Simulation summary

Crystal	Symmetry	System	lab value	Method	Remark	Highest phonon wavenumber at q = 0 (without LO–TO splitting) [1/cm]
hexagonal Hf2ZnN	P63/mmc, no. 194	-	-	SOGGA	without LO-TO splitting	572
K2InLiTeSe	I212121	-	-	r2SCAN	without LO-TO splitting	318
HfVS2Se2	C2/m	-	-	r²SCAN+rVV10	without LO-TO splitting	336
Ga2CO	R-3m	on the lattice of Al2CO	-	PBEsol	without LO-TO splitting	730
BaPtSnGe2	I4mm	-	-	MACE-MPA-0 (machine-learned potential)	without LO-TO splitting	170
VCuAl2	P4/mmm	-	-	PET-OMAD-S (machine-learned potential)	without LO-TO splitting	375
tetragonal Cs2BaCl4	I4/mmm, no. 139	-	-	HSE06	without LO-TO splitting	217
cubic PdCu4Sn	F-43m, no. 216	-	-	PET-OMAD-S (machine-learned potential)	without LO-TO splitting	337
CdPb3Se3Te	R3m	-	-	HSE06	without LO-TO splitting	171
rhombohedral CuZr2N	R-3m, no. 166	-	-	PET-OMat-S (machine-learned potential)	without LO-TO splitting	474
tetragonal LaNb2Ru3	P4/mmm, no. 123	(100)-plane biaxial strain: +0.8%	-	r2SCAN	without LO-TO splitting	265
Mg2GeO4	Fd-3m	+1.5% uniaxial strain along [001]	unstrained Mg2GeO4 (Fd-3m): highest zone-centre phonon 777 cm⁻¹ (powder, Raman)	r2SCAN	without LO-TO splitting	765